DFT results

When GaS (P63/mmc) is measured, the volume is 21.57 Å³/atom (diffraction). Calculations on β-GaS (P63/mmc) with MACE-MPA-0+D3(BJ) (machine-learned potential) yield a volume per atom of 22.1 Å^3/atom.
Calculations on MgAl2 (Cmcm) with PBE+D3(BJ) yield a volume per atom of 17.8 Å^3/atom.
Calculations on CaZn4Cu (Cmmm) with GGA-PBEsol yield a volume per atom of 16.3 Å^3/atom.
With PBE+D3, we obtain for BiSbTe3 (R3m) (+1.5% uniaxial strain along [1-100]) a volume per atom of 33.4 Å^3/atom.
Measurements on CaZn2As2 (P-3m1) find a volume of 21.03 Å³/atom (diffraction). Calculations on CaZn2As2 (P-3m1) with PBEsol+D3 yield a volume per atom of 19.9 Å^3/atom.
Calculations on TlSrHg2 (Fm-3m, #225) with r²SCAN yield a volume per atom of 28.0 Å^3/atom.
Calculations on TaSi5C6 (P3m1, #156) with MACE-MPA-0 (machine-learned potential) yield a volume per atom of 11.2 Å^3/atom.
Calculations on Ge2ZrTiO6 (P4/mmm, #123) (P = 4 GPa) with GGA-PBE yield a volume per atom of 12.6 Å^3/atom.